| Crystal | Space group | Theory | Remark | Formation energy per atom [eV per atom] | experiment |
|---|---|---|---|---|---|
| orthorhombic Al2In2B3N7 | No. 44 | vdW-DF-C09 | doubtful: it includes the strain energy of another functional's geometry | -0.8 | - |
| hexagonal NaKRbSb | No. 187 | HSE | - | -0.5 | - |
| trigonal V3Ti3C4 | No. 156 | GGA-PBEsol | - | -0.6 | - |
| tetragonal FeZrSi | No. 129 | HSE | - | -0.4 | - |
| trigonal MoPbF6 | No. 149 | GGA-PBEsol | - | -2.4 | - |
| monoclinic Ag5Mn3 | No. 10 | MACE-MPA-0 (machine-learned potential) | - | 0.2 | - |
| CoHfF6 | R-3 | GGA-PBEsol | - | -3.0 | - |
| tetragonal PbTaY | No. 129 | PET-MAD-S 1.6 (machine-learned potential) | - | -0.2 | - |
| Ge3Bi2Se6 | R3m | OFR2 | doubtful: it includes the strain energy of another functional's geometry | -0.2 | - |
| ZrSn2S4Se2 | Cm | r2SCAN+D3(BJ) | - | -0.9 | - |
| AmO2 | I41/amd | r²SCAN | - | -3.0 | AmO2 (Fm-3m): formation enthalpy -932.3 kJ/mol (298 K, solution calorimetry) |
| LiAgAl2Se4 | I-4 | r2SCAN+D3(BJ) | - | -1.0 | - |
| La2Ni4GaSi3 | P-4m2 | r2SCAN-L | doubtful: it includes the strain energy of another functional's geometry | -0.7 | - |
| monoclinic NbBi2NaSe6 | No. 12 | SevenNet-l3i5 (machine-learned potential) | - | -0.6 | - |
| Pb2Te5 | C2/m | GGA-PBEsol | - | -0.1 | - |
| rhombohedral SnCdPb2Se4 | No. 160 | GGA-PBEsol | - | -0.5 | - |